At the DFT (r2SCAN) level, VFe (space group Pm-3m) shows a bulk modulus of 112 GPa. Experimentally, it has a bulk modulus of 176 GPa (ultrasonic pulse-echo).
According to r2SCAN+U, rhombohedral LiCr(CO3)2 (space group R-3) has a bulk modulus of 84 GPa.
At the DFT (r2SCAN) level, Si2Se (space group Cmcm) shows a bulk modulus of 29 GPa.
At the DFT (r2SCAN) level, monoclinic Ca3CdSn3 (space group C2/m) shows a bulk modulus of 43 GPa.
At the r2SCAN+rVV10 level, scheelite-type sodium perrhenate shows a bulk modulus of 38 GPa.
According to DFT (r2SCAN), orthorhombic Ba4PtZn3 (space group Pmm2) has a bulk modulus of 22 GPa.
According to DFT (r2SCAN), rhombohedral Sc3Rh4Zn (space group R-3m) has a bulk modulus of 157 GPa.
According to DFT (r2SCAN), monoclinic Zn2CoTa2O8 (space group C2/c) has a bulk modulus of 154 GPa.
According to r2SCAN+rVV10, Cd4Se3S (space group Pmn21) has a bulk modulus of 56 GPa.
According to DFT (r2SCAN), cubic Tb2Rh6Si (space group Fm-3m) has a bulk modulus of 178 GPa.
According to DFT (r2SCAN), monoclinic CuCdAlS3 (space group Cm) has a bulk modulus of 76 GPa.
According to DFT (r2SCAN), tetragonal Ti5In4Al (space group P4/mmm) has a bulk modulus of 101 GPa.
According to r2SCAN+rVV10, hexagonal Y2PdSb2 (space group P6_3mc) has a bulk modulus of 82 GPa.
According to DFT (r2SCAN), Y2ReAl3 (space group P63/mmc) has a bulk modulus of 107 GPa.
According to DFT (r2SCAN), trigonal Hf3TaAl2C2 (space group P3m1) has a bulk modulus of 159 GPa.
According to DFT (r2SCAN), LaPdSiH (space group P-6m2) has a bulk modulus of 107 GPa.